DFT results

PBEsol predicts that monoclinic Cl2HfI4K2 in C2/m (+1.2% uniaxial strain along [001]) has a mean atomic volume of 36.0 Å³/atom. AM05 gives gamma-titanium monoaluminide in P4/mmm a mean atomic volume of 15.8 Å³/atom. PBEsol predicts that TaNi5 in F-43m (-1.2% uniaxial strain along [111]) (remark: without LO-TO splitting) has an ω_max(Γ) of 472 cm⁻¹. HSE06 gives Pt2CuIn in P4/mmm a mean atomic volume of 15.5 Å³/atom. MACE-MPA-0 (machine-learned potential) gives orthorhombic Al5Cu in Pmmm a formation enthalpy of -0.02 eV per atom. LDA predicts that monoclinic AcCuF6 in C2/m has a net spin moment of 0.00 Bohr magnetons per atom. PBEsol+SOC gives Lu2In2S in R-3m (on the lattice of Sc2In2S) a D(E) averaged from about 0.2 eV below to about 0.2 eV above E_F of 0.520 states/eV per atom. HISS gives orthorhombic B2GaInP4 in Amm2 a lowest q = 0 optical phonon frequency ν_opt (minus sign if imaginary) of 77.11 cm⁻¹. vdW-DF3-opt1 predicts that tetragonal LiNbO3 (lithium metaniobate) in P4mm has a theoretical VBM–CBM gap of 1.86 eV. In the lab, LiNbO3 (R3c) shows an optical gap of 3.8 eV (optical absorption). r²SCAN predicts that tetragonal O4SnTi in I41/amd (on the lattice of HfSnO4) (remark: doubtful: two programs disagree under PBEsol; without LO-TO splitting) has an ω_max(Γ) of 826 cm⁻¹. HSE06 predicts that LuHfNbO6 in P-31c has a theoretical minimum direct band gap of 5.180 eV. LDA predicts that Ca2RhCuN in P4/mmm has a formation enthalpy of -0.58 eV per atom. HISS predicts that tetragonal CuLaSb in I41md (on the lattice of LaPtSb) has a D(E) averaged from about 0.2 eV below to about 0.2 eV above E_F of 0.497 states/eV per atom. vdW-DF2 gives ScAgGa in P-6m2 a formation enthalpy of -0.33 eV per atom. HSE06 predicts that tetragonal Au2PbTi3 in P4/mmm has a theoretical VBM–CBM gap of 0.00 eV. PBEsol gives monoclinic AlAs2Ga3GeSe in Cm a mean atomic volume of 23.2 Å³/atom. PET-OMat-S (machine-learned potential) predicts that tetragonal PdZnZr4 in P4/mmm has a mean atomic volume of 20.4 Å³/atom. LDA+SOC predicts that cubic AgAuIn2 in Fm-3m has a D(E) averaged from about 0.2 eV below to about 0.2 eV above E_F of 0.406 states/eV per atom. MACE-MPA-0 (machine-learned potential) predicts that tetragonal Co2Ge2Lu in I4/mmm has a lowest q = 0 optical phonon frequency ν_opt (minus sign if imaginary) of 64.10 cm⁻¹. r²SCAN gives Al2Te3Se2 in Cm a formation enthalpy of -0.43 eV per atom. r²SCAN-L gives trigonal NaO9Rb2Ta3 in P-3m1 (remark: doubtful) a hole conductivity effective mass (directional harmonic mean) of 1.574 m_e. r²SCAN gives rhombohedral Cd2Pb4SnTe7 in R3m a formation enthalpy of -0.44 eV per atom. PBEsol predicts that tetragonal GaIn4P5 in I-4 has a formation enthalpy of -0.24 eV per atom. PET-OMat-S (machine-learned potential) predicts that triclinic AgCdCuS2Se2Sn in P1 has a bulk elastic modulus of 52 GPa. r²SCAN gives tetragonal N4Na2TiW in I-4 a mean atomic volume of 14.7 Å³/atom. sX-LDA gives orthorhombic Cu2MgS4Si in Pmn21 (-1.2% biaxial strain in the (010) plane) a theoretical VBM–CBM gap of 3.09 eV. When unstrained Cu2MgS4Si (Pmn21) is measured, the band gap is 3.2 eV (powder, UV/Vis/NIR diffuse reflectance). r²SCAN gives rhombohedral MgCN2 (magnesium carbodiimide) in R-3m (-2% uniaxial strain along [11-20]) a unit-cell parameter c of 14.15 Å, a mass density of 2.503 g/cc, an average distance from each atom to its closest neighbor of 1.462 Å, a d_min(N–first shell) of 1.225 Å, a largest N–ligand distance in the first coordination shell of 1.225 Å and a ⟨ε_⊥⟩ of 0.378 %. As measured, unstrained MgCN2 (R-3m) has a = 3.273, c = 14.128 Å (powder X-ray diffraction). PBEsol gives trigonal AsO6SnV in P312 (remark: not the ground state) an elastic modulus C13 of 94.04 GPa, an elastic modulus C33 of 179.7 GPa, an elastic modulus C44 of 104.6 GPa, a largest on-site spin moment of 1.219 μ_B, a Poisson's ratio (Hill) of 0.252 and a longitudinal sound velocity v_l (polycrystalline) of 6.868 km/s. HSE12s gives cubic TiZn4Zr in F-43m a net spin moment of 0.45 Bohr magnetons per atom. PBEsol predicts that monoclinic Ag2Al2S3Se in C2 has a longitudinal sound velocity v_l (polycrystalline) of 4.745 km/s, a polycrystalline transverse sound velocity of 2.147 km/s and a Debye temperature from elastic constants of 259.4 K. r²SCAN+SOC gives tetragonal AlHf4Pb in I422 a D(E) averaged from about 0.2 eV below to about 0.2 eV above E_F of 0.557 states/eV per atom. r²SCAN predicts that hexagonal InZr5 in P-62m has a formation enthalpy of -0.15 eV per atom.